ordered Si2.5Ge1.5C (space group C2), substitutional Sn on the Ge site (site 1 of 2), 1/9 substitution by GFN1-xTB (tight binding) -> calculated largest gap near EF 0.675 eV, calculated occupied-unoccupied gap 0.675 eV
WC-type NNb, (11-20)-oriented surface, slab thickness = 8.8 Å by PBEsol -> E_vac − EF 4.14 eV; vs measured: NNb (phase not stated): work function = 3.92 eV
ordered In0.5Al0.5As (space group P3m1), (11-20)-oriented surface, slab thickness = 10.4 Å by HSEsol -> calculated electronic band gap 1.82 eV
AuCuSn2, (10-10) film, about 7 Å thick, with Sb for the outermost Sn by PBEsol -> E_vac − EF 4.94 eV
MgZnO2, (001) film, about 9 Å thick ({100} on the underlying cubic axes), with Cu for the outermost Zn by PBE -> electronic density of states near the Fermi level (within about 0.2 eV) 0.283 states/eV per atom
CaCu2Pt3 (space group Cmmm) by PBEsol -> V/N 16.4 Å³ per atom
tetragonal TlInSe2 (space group I4/mcm) by GW (G0W0 from PBEsol) -> calculated electronic band gap 1.09 eV; vs measured: band gap = 1.12 eV (thermal gap from electrical transport)
MnPS3 (space group C2/m), ultrathin sheet, 1 layer thick by r2SCAN+rVV10 (remark: not the ground state) -> VBM depth below vacuum 5.71 eV
S2Sn (space group Fd-3m), (0 0 1)-oriented surface, slab thickness = 10.5 Å by HSE06@PBE -> calculated direct band gap 1.824 eV; vs measured: bulk S2Sn (CdI2 type, P-3m1): smallest direct gap = 2.88 eV (single crystal, forbidden direct transitions, optical absorption)
Al3AsPSb (space group Cm) by PET-OMAD-S+D3(BJ) (machine-learned potential) -> V/N 23.1 Å³ per atom
CdI2-type PtSe2, ultrathin sheet, number of layers: 2 by PBE -> conduction band minimum below the vacuum level 4.45 eV
body-centered cubic Mo, (1 1 0)-oriented surface, slab thickness = 4.5 Å by PBE -> average nearest-neighbor distance 2.556 Å, film thickness measured between the outermost atomic centers 2.010 Å, minimum interatomic distance 2.556 Å
Hg4Te3Se (space group P-43m) by LDA -> ΔHf -0.15 eV atom⁻¹
GaN4ScY2 (space group R3m), (11-20)-oriented surface, slab thickness = 6.6 Å by PBE -> VBM depth below vacuum 3.34 eV
β-AlCo by PBEsol -> a-axis lattice constant 2.823 Å, ρ 6.345 g cm⁻³, average nearest-neighbor distance 2.444 Å, minimum interatomic distance 2.444 Å; vs measured: a = 2.854 Å (β), density = 6.14 g/cm³ (B2, from lattice parameters)
Sc3Cd (space group P63/mmc), (0001) surface, 7.8 Å film by PBEsol -> electronic density of states near the Fermi level (within about 0.2 eV) 2.047 states/eV per atom